DFT results

EtSH adsorbed on fluorinated monoclinic HfO2(-111), with 18.3 F per nm², coverage 0.76 per nm², intact
functional: RPBE-D3//r²SCAN+rVV10
remark: not checked against measurements; the surface is metastable, as it has a lower form; a bond of the surface opens
adsorption energy, defined as E(adsorbate/surface) − E(surface) − E(free adsorbate): -0.64 eV

cubic YSn3
functional: RPBE
unit cell dimension a: 4.7708 Å
lab value: a = 4.667 Å (experimental value quoted from Kawashima et al.)

the gas-phase dissociative ionization e⁻ + RhCl(NH2) → Rh(NH2)⁺ + Cl + 2 e⁻
functional: B2GP-PLYP-D3(BJ)//ωB97X-D3(BJ)
remark: not checked against measurements; a ground state's spin is unsure
thermochemical onset at 0 K: 10.93 eV

SiH4 adsorbed on Ge(100)-(2×1), with one H on each dimer atom, coverage 0.78 per nm², intact
functional: RPBE-D3//r²SCAN+rVV10
remark: not checked against measurements
adsorption energy, defined as E(adsorbate/surface) − E(surface) − E(free adsorbate): -0.19 eV

Y substituting for Hf paired with an O vacancy at the 180° domain wall on (010) in polar orthorhombic (Pca2₁) HfO2, tetragonal order retained and polar layers in registry across the DW, defect charge +1, sites (0, 0, 0) and (0.25, -0.25, 0.25) of the nonpolar reference cell, O site coordination 3, 1 pair/53 Å² of DW, DW propagation by intra-tetrahedral O displacement
functional: r²SCAN on r²SCAN+rVV10 geometries
remark: not checked against measurements; the wall slides freely from some places; uncorrected for its images' field, which can attract the wall
overall activation energy for the domain wall to cross the defect, easier direction: 0.712 eV
maximum cumulative energy rise as the domain wall passes the defect, harder direction: 0.821 eV

amorphous In-Ga-Zn oxide (In:Ga:Zn = 2:3:1), O atom (bonded to 2 In and 1 Ga; 3.80 Å from the defect) at an O vacancy holding one H (charge +1; as H on metal; the missing O was bonded to 2 In, 1 Ga and 1 Zn; nearest metals Ga at 1.8 Å, In at 2.1 Å, Zn at 2.5 Å, In at 2.5 Å and In at 3.6 Å)
functional: HSE06 on r²SCAN geometries
remark: such values missed their lab check; a learned potential made the glass
¹⁷O quadrupole coupling C_Q (eQV_zz/h): 5.42 MHz

surface reaction *HBr → *Br + *H on the Mo(110) surface already carrying 3.6 bromine atoms per nm², cell cross-section 1.12 nm^2
functional: harmonic transition-state theory on optB88-vdW//rev-vdW-DF2
remark: the same calculation in rev-vdW-DF2 missed its lab check on clean surfaces' barriers; the saddle is mainly another motion than the bond's breaking
log10 of the rate constant of the forward reaction in s⁻¹ at 200 °C: 12.7
log10 of the rate constant of the forward reaction in s⁻¹ at 300 °C: 12.7
log10 of the rate constant of the forward reaction in s⁻¹ at 400 °C: 12.8
log10 of the reverse rate constant in s⁻¹ at 300 °C, per site at unit coverages: -6.7

WF6 adsorbed on bare θ-TaN(0001), ending in Ta, coverage 1.12 per nm², intact
functional: r²SCAN+rVV10
remark: the surface is metastable, as it has a lower form; at best metastable, as a reacted form is lower in r2SCAN+rVV10
shortest F(adsorbate)-Ta(surface) bond length: 2.05 Å
largest Δd(W-F) on adsorption: 0.221 Å

one Ar atom on free-standing pristine monolayer h-BN
functional: transition-state theory on r²SCAN+rVV10
remark: not checked against measurements; bonds of the sheet break open; rough, by a factor of ten or more; no tunnelling
log10 of the permeation rate per pore in s⁻¹ from the gas at 1 bar and 25 °C: -223.0
log10 of the permeation rate prefactor (s⁻¹ per pore, from the gas phase at 1 bar, 25 °C): 5.3
log10 of the permeation rate per pore in s⁻¹ from the gas at 1 bar and 400 °C: -95.6
log10 of the permeation rate prefactor (s⁻¹ per pore, from the gas phase at 1 bar, 400 °C): 5.6

sinoite (Si2ON2), Si-site Sr (SrSi)
functional: r²SCAN
no. of unpaired e⁻ (charge +2): 0.0
no. of unpaired e⁻ (charge -1): 1
no. of unpaired e⁻ (charge -2): 0.0

rutile TiO2 supercell (8 formula units) containing 1 interstitial H plus 1 Al substituting for Ti, epitaxial (001) film at a biaxial strain of -2%, most stable of the arrangements tested, P1 structure
functional: r²SCAN+rVV10
remark: not checked against measurements
mean aluminum–ligand distance: 1.902 Å
shortest Al bond length: 1.889 Å
effective number of neighbours coordinating aluminum: 6
Δr_max(Al) from the ideal site: 0.03 Å
mean titanium–ligand distance: 1.935 Å
shortest Ti bond length: 1.832 Å

wurtzite AlN [P63mc], C on N's site, net spin 1 μB at charge +4 and 0 μB at charge +3
functional: r²SCAN
remark: it has rearranged away from the named sites; one charge is never the lowest (negative U); the spin is unsure; an unsure charge correction; one charge would lose its carrier to a band; this method missed its lab check
ε(3+/4+) − E_v: -0.10 eV
E_c − ε(3+/4+): 5.01 eV

cubic rocksalt (B1) Al0.67Sc0.33N with 16.7% indium substitution on the cation sublattice, 0 GPa, Al24Sc16In8N48 quasirandom supercell, single configuration
functional: LDA
remark: the same calculation in r2SCAN+rVV10 missed its lab check
relative energy with respect to the wurtzite phase: 93.2 meV per formula unit

gas-phase reaction SnMe2(NMe2)2 → SnMe(NMe2)2 + Me
functional: a collision-limit estimate on ωB97M(2)//PBE0-D3(BJ)
remark: not checked against measurements
maximum possible log10 k∞ at 200 °C, k∞ in s⁻¹: -12.3
maximum possible log10 k∞ at 300 °C, k∞ in s⁻¹: -6.9
maximum possible log10 k∞ at 400 °C, k∞ in s⁻¹: -3.1

a-In–Ga–Zn–O with cation ratio In:Ga:Zn = 3:1:2, O atom (bonded to 1 In, 1 Ga and 1 Zn; 3.59 Å from the defect) at interstitial H (charge +1; as a hydroxyl; nearest metals Zn at 2.4 Å, In at 2.7 Å, In at 2.7 Å, In at 2.7 Å and Ga at 3.4 Å)
functional: r²SCAN
remark: such values missed their lab check; a learned potential made the glass
¹⁷O quadrupole coupling C_Q (eQV_zz/h): 5.13 MHz
electric-field-gradient (EFG) asymmetry η: 0.27

a-In–Ga–Zn–O with cation ratio In:Ga:Zn = 1:4:1, Ga atom (bonded to 4 O; 3.59 Å from the defect) at interstitial H (charge -1; as H on metal; nearest metals Ga at 1.6 Å, Zn at 2.5 Å, Ga at 2.7 Å, In at 2.9 Å and In at 3.3 Å)
functional: r²SCAN
remark: such values missed their lab check; a learned potential made the glass; usually not the lowest form at this charge
C_Q (e²qQ/h) of ⁷¹Ga: 17.9 MHz
electric-field-gradient (EFG) asymmetry η: 0.39